At the GGA-PBE level, a (10-10) slab of trigonal In6SbAs2P3 in P31m (thickness t = 19.5 Å) shows an electron affinity (EA) of 4.38 eV. According to HSEsol, the (11-20) surface of MgZnNF in P-6m2 (3.5 Å film) has an electron affinity (EA) of 2.53 eV. At the PBE+D3 level, a (11-20) slab of trigonal CaGaGeH in P3m1 (thickness t = 10.4 Å) shows an electron affinity (EA) of 3.63 eV. At the PBE+D4 level, a (010) slab of monoclinic InAl2PAs2 in Cm (thickness t = 8.1 Å) shows an electron affinity (EA) of 3.99 eV. According to revPBE+D3(BJ), a (110) slab of tetragonal ordered In0.5Al0.5Sb in I-42d (thickness t = 4.5 Å) has an electron affinity (EA) of 3.36 eV. According to PBE+D3(BJ), a two-dimensional structure of orthorhombic HgSO4 in Pmn2_1 (thickness of 2 layers) has an electron affinity (EA) of 5.26 eV. At the GGA-PBE level, a (11-20) slab of trigonal ordered Cd0.5Zn0.5Se in P3m1 (thickness t = 10.5 Å) shows an electron affinity (EA) of 4.21 eV. At the HSE06@PBE level, the (11-20) surface of CsSbF6 in R-3 (3.8 Å film) shows an electron affinity (EA) of 3.06 eV. At the GGA-PBEsol level, the (11-20) surface of GeS in R3m (7.5 Å film) shows an electron affinity (EA) of 4.02 eV. In the lab, GeS (Pnma) shows an electron affinity of 4.11 eV (photoemission ionisation energy minus band gap). According to HSE06@PBE, a two-dimensional structure of orthorhombic SnO in Pmn2_1 (1 layer thick) has an electron affinity (EA) of 2.69 eV. In experiments on SnO (P4/nmm), the electron affinity is 3.8 eV (printed film about 4 nm thick, UPS). According to PBE+D3, a two-dimensional structure of monoclinic InSe in C2/m (thickness of 2 layers) has an electron affinity (EA) of 3.94 eV. Experiment gives InSe (layered, R3m) an electron affinity of 4.45 eV (few layers). At the GGA-PBEsol level, a two-dimensional structure of WO2F2 shows an electron affinity (EA) of 6.07 eV.